1. rutile (TiO2), -0.5% (001) biaxial strain: Buckingham (force field) strain energy Es 0.726 meV/atom, average in-plane stress (σxx + σyy)/2 (tensile > 0) -2.313 GPa
2. Cu3Ni [C2/m], +1.5% (001) biaxial strain: MACE-MPA-0 (machine-learned potential) strain energy Es 2.629 meV/atom, average in-plane stress (σxx + σyy)/2 (tensile > 0) 2.376 GPa
3. Bi2Ba2O2Se3 [C2/m], +0.75% [010] uniaxial strain: DFT-PBEsol a 13.88 Å, unit cell dimension b 4.201 Å, c-axis length 9.752 Å, ρ 6.767 g cm⁻³, ⟨dNN⟩ 2.490 Å, min. Ba–1NN distance 2.600 Å
4. Zr2HfSiO8 [C2/m]: SevenNet-0+D3(BJ) (machine-learned potential) E_f -3.2 eV per atom
5. Sb2SeTe2, sheet, +4.8% biaxial strain in its plane: DFT-r2SCAN electron affinity (EA) 5.1 eV
6. NiPS3 [C2/m]: HSEsol magnetization M 0.0 Bohr magnetons per atom
7. HfO2 [P4_2/nmc]: DFT-PBE theoretical min. direct gap 4.755 eV; vs lab value: HfO2 (monoclinic, P21/c): smallest direct gap 5.61 eV (powder, 300 K, diffuse reflectance)
8. RuCo3Cu2 [Pmmm]: MS2 average DOS within approximately ±0.2 eV of the Fermi level 0.815 states/eV per atom, spin polarization P close to the Fermi level -40.28 %, largest local magnetic moment (spin contribution) 1.877 μB
9. alpha-cristobalite SiO2 [P4_12_12], -0.5% [001] uniaxial strain: DFT-PBE atomic volume 15 Å^3/atom; vs lab value: unstrained SiO2 (P41212): volume 14.27 Å³/atom (diffraction)
10. CeS [Fm-3m]: DFT (LDA) (remark: doubtful) average DOS within approximately ±0.2 eV of the Fermi level 2.178 states/eV per atom
11. Mo2WNb [P2/m], +2% (001) biaxial strain: PET-OMat-S (machine-learned potential) atomic volume 17 Å^3/atom
12. Zr3HfO8 [Cmmm]: DFT-PBEsol atomic volume 13 Å^3/atom
13. MnCdO2 [R-3m], +0.75% (0001) biaxial strain: MACE-MPA-0 (machine-learned potential) (remark: not the ground state) strain energy Es 1.152 meV/atom, average in-plane stress (σxx + σyy)/2 (tensile > 0) 1.917 GPa
14. AlAgPtCo [F-43m], using the RuPtAgAl cell parameters: PET-OMat-S (machine-learned potential) (remark: without LO-TO splitting) ω_max(Γ) 210 1/cm
15. Rb2FBr [P4/mbm], -1% [100] uniaxial strain: WC strain energy Es 0.274 meV/atom, uniaxial stress (tension positive) -0.304 GPa
16. CoCu2O3 [P2_1/m]: PBE+U a 3.290 Å, unit cell dimension b 9.655 Å, c-axis length 3.993 Å, conventional-cell β 90.30 °
17. Cd7HgS6Te2 [P3m1], +2% (0001) biaxial strain: DFT-PBEsol atomic volume 28 Å^3/atom
18. Ge3Sn3Si2 [Cm]: DFT-PBE a 10.55 Å, unit cell dimension b 4.258 Å, c-axis length 10.30 Å, ρ 4.521 g cm⁻³, ⟨dNN⟩ 2.525 Å, conventional-cell β 90.03 °
19. Al8NAs4Sb3 [P3m1]: DFT-PBEsol atomic volume 23 Å^3/atom
20. MnB2 [P6/mmm], -3.6% (11-20) biaxial strain: AM05 (remark: not the ground state) theoretical electronic band gap 0.0 eV; vs lab value: unstrained MnB2 (P6/mmm): band gap 0 eV (a metal, no gap)
21. Mo2WNbS8 [P3m1], -1% (0001) biaxial strain: optB88-vdW average DOS within approximately ±0.4 eV of the Fermi level 0.189 states/eV per atom
22. L10 PdNi [P4/mmm]: DFT-PBE E_f 0.0 eV per atom
23. rock-salt MgS [Fm-3m]: DFT-PBEsol E_f -1.5 eV per atom; vs lab value: formation enthalpy -84.39 kcal/mol (298 K)
24. Al3P2As [P3m1]: DFT-PBEsol transverse elastic wave velocity in the polycrystal 3.932 km s⁻¹, ΘD (elastic) 468.1 K